Simulation summary

Formula & Symmetry & Case & Theory & Remark & Result & observed \\
\hline
orthorhombic CCl2F3I & Cmce & - & MS0 & - & calculated direct gap Eg,dir 2.589 eV & - \\
L12 Fe3Ge & - & - & r2SCAN meta-GGA & - & V/N 12.3 A^3/atom & Fe3Ge (P63/mmc): volume 12.21 Å³/atom (diffraction) \\
monoclinic Ca4Cd2As2BiSb & Cm & - & PET-OMAD-S+D3(BJ) (machine-learned potential) & - & arithmetic mean of the Voigt and Reuss shear moduli 25.32 GPa; Young's modulus (Voigt–Reuss–Hill average) 64.09 GPa; Poisson's ratio νH in the Hill approximation 0.265; longitudinal sound velocity vl (polycrystalline) 3.754 km/s; transverse acoustic velocity vT in polycrystalline form 2.122 km/s; Debye temperature derived from elastic moduli 238.5 K & - \\
tetragonal CaMoS4 & I41/a & - & HSE06 hybrid DFT & - & V/N 24.4 A^3/atom & - \\
Cu3BiSe4 & I-42m & - & DFT (PBEsol) & - & average DOS within approximately ±0.2 eV of the Fermi level 0.602 states/eV per atom & - \\
hexagonal Zr2NiSbP & P63/mmc & (0001) biaxial strain, ε = +2.4% & PBEsol+DMFT & - & calculated energy band gap 0.00 eV & - \\
monoclinic Gd4SnPTe2 & P2/m & P2/m atomic arrangement with 46% mixed pairs & r2SCAN meta-GGA & - & V/N 28.9 A^3/atom & - \\
tetragonal Mn14CrCo & P4/mmm & - & r2SCAN meta-GGA & - & V/N 10.5 A^3/atom & - \\
orthorhombic TaWRuNi5 & Amm2 & - & OFR2 & doubtful: it includes the strain energy of another functional's geometry & E_form -0.21 eV/atom & - \\
tetragonal Hf4ZrRh & P4/mmm & uniaxially strained by +1% along [001] & DFT (PBEsol) & - & power reflection coefficient at 589 nm 54.19 %; index of refraction at 589 nm 3.249; extinction coefficient k at 589 nm 3.211; index of refraction at 193 nm 1.304; extinction coefficient k at 193 nm 2.326 & - \\
monoclinic Zr6CN5 & C2/m & uniaxially strained by +1% along [010] & revTPSS & - & average DOS within approximately ±0.4 eV of the Fermi level 0.287 states/eV per atom & - \\
V3MoC4 & I4/mmm & - & r2SCAN meta-GGA & - & calculated energy band gap 0.00 eV & - \\